Simulation summary

With PBE, we obtain for FeCoPdCu in Pmmm a net magnetization of 1.2 μB/atom.
With PBE, we obtain for Hf4Ni3As8 in #115 a net magnetization of 0.0 μB/atom.
With PBEsol0, we obtain for FeInO3 in #155 a net magnetization of 0.0 μB/atom.
Calculations on Ni5Pd3 in I4/mmm with PBEsol yield a net magnetization of 0.6 μB/atom.
With r2SCAN, we obtain for barium iron niobate in #123 (P4/mmm ordered phase, 33% dissimilar pairs) (remark: not the ground state) a net magnetization of 0.5 μB/atom.
With PBE, we obtain for KTiS2 in R-3m a net magnetization of 0.2 μB/atom.
Calculations on Ag2MnGeO4 in #7 with r2SCAN yield a net magnetization of 0.6 μB/atom.
Calculations on TiScO3 in #161 with PBEsol yield a net magnetization of 0.2 μB/atom.
With r2SCAN, we obtain for Cu2NiF6 in #136 a net magnetization of 0.0 μB/atom.
With PBEsol, we obtain for EuCd2PSb in #156 a net magnetization of 1.4 μB/atom.
With LDA, we obtain for PdPt2Ni in Pmmm (-2.4% uniaxial strain along [010]) a net magnetization of 0.0 μB/atom.
Measurements on unstrained Fe0.25Co0.25Ni0.25Pt0.25 (alloy, Fm-3m) find a saturation moment per atom of 1.464 μB (magnetization isotherm at 50 K). Calculations on FeCoPtNi in #6 (uniaxially strained by -1.5% along [100]) with PBEsol yield a net magnetization of 1.3 μB/atom.